Simulation summary

IrMgPdZr (space group F-43m)
functional: r²SCAN
cell volume per atom: 17 Å³ per atom

C13H13AgN4O3S (space group P-1)
functional: r2SCAN+rVV10
cell volume per atom: 10 Å³ per atom

Ag3CoO8Pd3 (space group C2/m)
functional: r2SCAN+U
cell volume per atom: 12 Å³ per atom

BaMg3Ag2 (space group C2/m)
functional: r²SCAN
cell volume per atom: 26 Å³ per atom

Ba3Si2Zn3 (space group Cmcm)
functional: r²SCAN
cell volume per atom: 29 Å³ per atom

NiPd3Se6Tl2 (space group P-3m1)
functional: r²SCAN
cell volume per atom: 23 Å³ per atom

CoPtY3 (space group P21/c)
functional: r²SCAN
cell volume per atom: 23 Å³ per atom

InMgPd6 (space group P-6m2)
functional: r²SCAN
cell volume per atom: 16 Å³ per atom

C10H18N8NiO2 (space group P-1)
functional: r2SCAN+rVV10
cell volume per atom: 8 Å³ per atom
measured: volume 8.68 Å³/atom (100 K, diffraction)

glaserite-type FeNa3O8P2
functional: r2SCAN+U
cell volume per atom: 11 Å³ per atom

ordered Sr0.5Ca0.5MgSi (space group P-3m1)
functional: r²SCAN
cell volume per atom: 24 Å³ per atom

NbPt2Zn (space group P4/mmm)
functional: r²SCAN
cell volume per atom: 15 Å³ per atom

RbS3Te (space group P-1)
functional: r2SCAN+rVV10
cell volume per atom: 29 Å³ per atom

NiIrCuGa (space group Pmmm)
functional: r²SCAN
cell volume per atom: 12 Å³ per atom

Ca6Cu2N (space group P21/c)
functional: r²SCAN
cell volume per atom: 27 Å³ per atom

TlNpWO6 (space group C2/m)
functional: r²SCAN
cell volume per atom: 17 Å³ per atom

Ba5IrSb2 (space group Pnma)
functional: r2SCAN+rVV10
cell volume per atom: 38 Å³ per atom

AuIr4La2Sn3 (space group P-4m2)
functional: r²SCAN
cell volume per atom: 22 Å³ per atom

C8H19N3O2SSn2 (space group P-1)
functional: r2SCAN+rVV10
cell volume per atom: 10 Å³ per atom

La2Pd5Al3 (space group Ibam)
functional: r²SCAN
cell volume per atom: 19 Å³ per atom

La5CdSi2 (space group I4/mcm)
functional: r²SCAN
cell volume per atom: 31 Å³ per atom

Ge4Rh4Sr3 (space group Immm)
functional: r²SCAN
cell volume per atom: 21 Å³ per atom

Au7Al2Sn2 (space group P-1)
functional: r²SCAN
cell volume per atom: 20 Å³ per atom

Au2LaZn2 (space group P4/nmm)
functional: r²SCAN
cell volume per atom: 21 Å³ per atom

CGaTaZr (space group P-6m2)
functional: r²SCAN
cell volume per atom: 15 Å³ per atom

Ni2Sr5Zn5 (space group C2/m)
functional: r²SCAN
cell volume per atom: 27 Å³ per atom

Nb2Rh5V (space group Pbam)
functional: r²SCAN
cell volume per atom: 15 Å³ per atom

F6Fr2Nb (space group C2/m)
functional: r²SCAN
cell volume per atom: 20 Å³ per atom

Ag2Ba3InSr3 (space group P-62m)
functional: r²SCAN
cell volume per atom: 41 Å³ per atom

Na5Sn2 (space group R-3m)
functional: r²SCAN
cell volume per atom: 27 Å³ per atom

CuO10Te2V2 (space group P-1)
functional: r²SCAN
cell volume per atom: 12 Å³ per atom

MgMn(OH)2Cl2 (space group P3m1)
functional: r2SCAN+U+rVV10
cell volume per atom: 13 Å³ per atom